Calculations on orthorhombic ZnSiN2 (Pna21) with DFT-PBEsol yield an atomic volume of 10.3 Å³/atom. Measurements on HfN (Fm-3m) find a volume of 11.53 Å³/atom (diffraction). Calculations on HfN (P6₃/mmc) with DFT-PBEsol yield an atomic volume of 11.4 Å³/atom. With SevenNet-l3i5 (machine-learned potential), we obtain for SnGe2Si3N8 (C2) (+2% biaxial strain in the (001) plane) an atomic volume of 11.6 Å³/atom. In the lab, VTaO5 (Pnma) shows a volume of 16.19 Å³/atom (diffraction). Calculations on VTaO₅ (Pm) with PET-MAD-S 1.6 (machine-learned potential) yield an atomic volume of 12.5 Å³/atom. With rev-vdW-DF2, we obtain for W₂NCl₈ (P1̄) an atomic volume of 24.3 Å³/atom. In the lab, unstrained SiO2 (P3121) shows a volume of 12.58 Å³/atom (diffraction). Calculations on SiO₂ (Pccn) (-0.8% biaxial strain in the (100) plane) with Tersoff (force field) yield an atomic volume of 14.6 Å³/atom. Calculations on Pt₃PdCo₃ (R3) with PET-OMat-S (machine-learned potential) yield an atomic volume of 13.8 Å³/atom. With DFT-PBEsol, we obtain for Al₂CuCo (P4/mmm) (at 7.5 GPa) an atomic volume of 11.5 Å³/atom. With GFN1-xTB (tight binding), we obtain for ordered ZrSe₁.₅S₀.₅ (Cm) (+0.5% biaxial strain in the (100) plane) (remark: doubtful: it relaxed to a cell whose proportions differ from the given one's by over 8%) an atomic volume of 23.9 Å³/atom. Calculations on ordered HgBr₀.₅I₀.₅ (I4mm) with SevenNet-0 (machine-learned potential) yield an atomic volume of 38.3 Å³/atom. Experimentally, unstrained BaTiO3 (Amm2) has a volume of 12.85 Å³/atom (diffraction). Calculations on BaTiO3 (Amm2) (+1.2% biaxial strain in the (001) plane) with MACE-MPA-0 (machine-learned potential) yield an atomic volume of 13.7 Å³/atom. With EAM (force field), we obtain for NiPtCoFe (Pmm2) an atomic volume of 11.7 Å³/atom.